First-principles data

DFT (PBEsol) predicts that Co<sub>2</sub>La<sub>2</sub>O<sub>3</sub>Se<sub>2</sub> [No. 139] (remark: not the ground state) has an average volume per atom of 16.0 A^3/atom. In experiments on it, the volume is 16.95 Å³/atom (diffraction). DFT (PBEsol) predicts that Sn substituting for Ga (next to 1 As and 3 Sb) in Ga3AsSb2 [P3m1] (1 in 12) (remark: doubtful: it includes the strain energy of another functional's geometry) has an energy of substitution of 0.92 eV.